PBEsol run on KBiSe2 (R3m) finished: c13 = 20.50 GPa, c33 = 60.53 GPa, c44 = 18.24 GPa, Poisson's ratio from the Hill-averaged bulk and shear moduli = 0.272, longitudinal sound velocity vl (polycrystalline) = 3.260 km s⁻¹, speed of sound (shear waves, polycrystal) = 1.825 km s⁻¹
PBEsol run on tetragonal Cd4CsP3 (P4/mmm, #123) finished: c13 = 16.29 GPa, c33 = 44.10 GPa, c44 = 11.61 GPa, Poisson's ratio from the Hill-averaged bulk and shear moduli = 0.272, longitudinal sound velocity vl (polycrystalline) = 3.211 km s⁻¹, speed of sound (shear waves, polycrystal) = 1.797 km s⁻¹
PBEsol run on tetragonal LaCaS2 (P4/mmm, #123) finished: c13 = 22.93 GPa, c33 = 177.6 GPa, c44 = 29.10 GPa, isotropically averaged Drude plasma energy = 4.479 eV, free-carrier plasma energy in the ab plane = 4.572 eV, c-axis Drude plasma frequency = 4.288 eV
PBEsol run on CuAl3P2Se2 (P-4m2) finished: c13 = 63.34 GPa, c33 = 110.1 GPa, c44 = 45.36 GPa, Poisson's ratio from the Hill-averaged bulk and shear moduli = 0.305, longitudinal sound velocity vl (polycrystalline) = 5.916 km s⁻¹, speed of sound (shear waves, polycrystal) = 3.131 km s⁻¹
PBEsol run on LaCo5Al2 (I4/mmm) finished: c13 = 121.4 GPa, c33 = 206.5 GPa, c44 = 66.11 GPa, largest single-site spin moment (m_max) = 1.139 μB, Poisson's ratio from the Hill-averaged bulk and shear moduli = 0.310, longitudinal sound velocity vl (polycrystalline) = 5.367 km s⁻¹
PBEsol run on trigonal Cu3LiNi8 (P-3m1, #164) finished: c13 = 98.44 GPa, c33 = 344.7 GPa, c44 = 64.98 GPa, maximum phonon frequency at Γ (simulation cell) = 474.6 cm^-1, largest single-site spin moment (m_max) = 0.436 μB, mixing energy relative to Ni2Cu and Ni2Li in the P-3m1 structure = -16.05 meV per atom
HSE06 run on YTlSTe (R3m) finished: c13 = 13.21 GPa, c33 = 39.29 GPa, c44 = 8.63 GPa, Poisson's ratio from the Hill-averaged bulk and shear moduli = 0.279, longitudinal sound velocity vl (polycrystalline) = 2.796 km s⁻¹, speed of sound (shear waves, polycrystal) = 1.547 km s⁻¹
HSE06 run on hexagonal CuAgSi (P-6m2, #187) finished: c13 = 71.31 GPa, c33 = 143.0 GPa, c44 = 2.40 GPa, Poisson's ratio from the Hill-averaged bulk and shear moduli = 0.427
PBEsol run on tetragonal TaMo2W (P4/mmm, #123) finished: c13 = 172.1 GPa, c33 = 476.6 GPa, c44 = 108.8 GPa, Poisson's ratio from the Hill-averaged bulk and shear moduli = 0.303, longitudinal sound velocity vl (polycrystalline) = 5.514 km s⁻¹, speed of sound (shear waves, polycrystal) = 2.929 km s⁻¹
PBEsol run on tetragonal Ga2CuRh (I-4m2, #119) finished: c13 = 107.7 GPa, c33 = 242.9 GPa, c44 = 64.62 GPa, Poisson's ratio from the Hill-averaged bulk and shear moduli = 0.350
PBEsol run on tetragonal Cu2PtNb (P4/mmm, #123) finished: c13 = 168.6 GPa, c33 = 191.1 GPa, c44 = 19.79 GPa, Poisson's ratio from the Hill-averaged bulk and shear moduli = 0.440, longitudinal sound velocity vl (polycrystalline) = 4.303 km s⁻¹, speed of sound (shear waves, polycrystal) = 1.406 km s⁻¹
PBEsol run on tetragonal PdMoZr2 (P4/mmm, #123) finished: c13 = 109.2 GPa, c33 = 235.4 GPa, c44 = 41.98 GPa, isotropically averaged Drude plasma energy = 4.267 eV, free-carrier plasma energy in the ab plane = 4.303 eV, c-axis Drude plasma frequency = 4.192 eV
PBEsol run on D022 Al3Ti (I4/mmm, #139) finished: c13 = 48.46 GPa, c33 = 227.0 GPa, c44 = 98.02 GPa, Poisson's ratio from the Hill-averaged bulk and shear moduli = 0.176, longitudinal sound velocity vl (polycrystalline) = 8.261 km s⁻¹, speed of sound (shear waves, polycrystal) = 5.179 km s⁻¹ [experimental value: C13 = 45.5 GPa (tetragonal, single crystal), C33 = 217.5 GPa (tetragonal, single crystal), C44 = 92 GPa (tetragonal, single crystal), Poisson's ratio = 0.196 (ultrasonic pulse echo)]
PBEsol run on rhombohedral Mn3V2Si (R-3m, #166) finished: c13 = 160.8 GPa, c33 = 442.4 GPa, c44 = 119.1 GPa, largest single-site spin moment (m_max) = 0.648 μB, Poisson's ratio from the Hill-averaged bulk and shear moduli = 0.310, longitudinal sound velocity vl (polycrystalline) = 7.430 km s⁻¹
PBEsol run on tetragonal HfScP2 (P4/mmm, #123) finished: c13 = 39.65 GPa, c33 = 313.6 GPa, c44 = 56.38 GPa, isotropically averaged Drude plasma energy = 5.557 eV, free-carrier plasma energy in the ab plane = 5.515 eV, c-axis Drude plasma frequency = 5.641 eV
r2SCAN run on tetragonal Al2CuW (P4/mmm, #123) finished: c13 = 141.2 GPa, c33 = 241.8 GPa, c44 = 111.9 GPa, Poisson's ratio from the Hill-averaged bulk and shear moduli = 0.309, longitudinal sound velocity vl (polycrystalline) = 5.551 km s⁻¹, speed of sound (shear waves, polycrystal) = 2.919 km s⁻¹
r2SCAN run on CuAl3As2Se2 (P-4m2) finished: c13 = 56.87 GPa, c33 = 105.2 GPa, c44 = 47.85 GPa, Poisson's ratio from the Hill-averaged bulk and shear moduli = 0.284, longitudinal sound velocity vl (polycrystalline) = 5.429 km s⁻¹, speed of sound (shear waves, polycrystal) = 2.981 km s⁻¹
optPBE-vdW run on MnFe2Ru (I4/mmm) finished: c13 = 220.4 GPa, c33 = 396.7 GPa, c44 = 201.0 GPa, Poisson's ratio from the Hill-averaged bulk and shear moduli = 0.283, longitudinal sound velocity vl (polycrystalline) = 6.945 km s⁻¹, speed of sound (shear waves, polycrystal) = 3.818 km s⁻¹
rVV10 run on hexagonal LaFI2 (P6_3/mmc, #194) finished: c13 = 11.31 GPa, c33 = 32.80 GPa, c44 = 8.32 GPa, Poisson's ratio from the Hill-averaged bulk and shear moduli = 0.289
PBEsol+D3(BJ) run on rhombohedral AlZnAsSe (R3m, #160) finished: c13 = 40.38 GPa, c33 = 127.9 GPa, c44 = 28.10 GPa, Poisson's ratio from the Hill-averaged bulk and shear moduli = 0.300, longitudinal sound velocity vl (polycrystalline) = 4.974 km s⁻¹, speed of sound (shear waves, polycrystal) = 2.659 km s⁻¹
PBEsol run on hexagonal PdCu (P-6m2, #187) finished: c13 = 126.6 GPa, c33 = 305.9 GPa, c44 = 48.58 GPa, Poisson's ratio from the Hill-averaged bulk and shear moduli = 0.345, longitudinal sound velocity vl (polycrystalline) = 5.015 km s⁻¹, speed of sound (shear waves, polycrystal) = 2.441 km s⁻¹
PBEsol run on rhombohedral ZnCdMg2S4 (R3m, #160) finished: c13 = 42.57 GPa, c33 = 106.1 GPa, c44 = 16.40 GPa, Poisson's ratio from the Hill-averaged bulk and shear moduli = 0.355, longitudinal sound velocity vl (polycrystalline) = 5.181 km s⁻¹, speed of sound (shear waves, polycrystal) = 2.457 km s⁻¹
PBEsol run on tetragonal RuMoTaHf (P4mm, #99) finished: c13 = 141.0 GPa, c33 = 375.9 GPa, c44 = 77.61 GPa, isotropically averaged Drude plasma energy = 5.636 eV, free-carrier plasma energy in the ab plane = 5.874 eV, c-axis Drude plasma frequency = 5.126 eV
PBEsol run on trigonal AlLiSe2 (P-3m1, #164) finished: c13 = 18.22 GPa, c33 = 86.29 GPa, c44 = 23.77 GPa, Poisson's ratio from the Hill-averaged bulk and shear moduli = 0.240, longitudinal sound velocity vl (polycrystalline) = 4.766 km s⁻¹, speed of sound (shear waves, polycrystal) = 2.787 km s⁻¹
rVV10 run on trigonal Sn2ZrS5Se (P3m1, #156) finished: c13 = 14.43 GPa, c33 = 35.83 GPa, c44 = 8.69 GPa, Poisson's ratio from the Hill-averaged bulk and shear moduli = 0.263
PBEsol run on tetragonal VBa2O4 (I4/mmm, #139) finished: c13 = 73.37 GPa, c33 = 170.2 GPa, c44 = 40.92 GPa, largest single-site spin moment (m_max) = 0.619 μB, Poisson's ratio from the Hill-averaged bulk and shear moduli = 0.293, longitudinal sound velocity vl (polycrystalline) = 5.454 km s⁻¹
PBEsol run on tetragonal In2LiAsS2 (I-4m2, #119) finished: c13 = 34.17 GPa, c33 = 45.36 GPa, c44 = 25.49 GPa, Poisson's ratio from the Hill-averaged bulk and shear moduli = 0.303, longitudinal sound velocity vl (polycrystalline) = 4.016 km s⁻¹, speed of sound (shear waves, polycrystal) = 2.135 km s⁻¹
PBEsol run on FePt4 (I4/m) finished: c13 = 224.5 GPa, c33 = 327.2 GPa, c44 = 119.8 GPa, largest single-site spin moment (m_max) = 3.100 μB, Poisson's ratio from the Hill-averaged bulk and shear moduli = 0.350, longitudinal sound velocity vl (polycrystalline) = 4.422 km s⁻¹
PBEsol run on trigonal AlLiCs2Cl6 (P-3m1, #164) finished: c13 = 2.38 GPa, c33 = 40.60 GPa, c44 = 3.50 GPa, Poisson's ratio from the Hill-averaged bulk and shear moduli = 0.276, longitudinal sound velocity vl (polycrystalline) = 2.730 km s⁻¹, speed of sound (shear waves, polycrystal) = 1.518 km s⁻¹
PBEsol run on LiCa2PO (P4/mmm) finished: c13 = 29.70 GPa, c33 = 130.3 GPa, c44 = 53.29 GPa, Poisson's ratio from the Hill-averaged bulk and shear moduli = 0.186, longitudinal sound velocity vl (polycrystalline) = 7.479 km s⁻¹, speed of sound (shear waves, polycrystal) = 4.645 km s⁻¹
optPBE-vdW run on rhombohedral Sc2Se3 (R-3m, #166) finished: c13 = 10.34 GPa, c33 = 36.36 GPa, c44 = 8.14 GPa, Poisson's ratio from the Hill-averaged bulk and shear moduli = 0.256
PBEsol run on hexagonal Zn2BeSTe2 (P6_3mc, #186) finished: c13 = 32.92 GPa, c33 = 131.3 GPa, c44 = 23.71 GPa, Poisson's ratio from the Hill-averaged bulk and shear moduli = 0.286, longitudinal sound velocity vl (polycrystalline) = 4.400 km s⁻¹, speed of sound (shear waves, polycrystal) = 2.409 km s⁻¹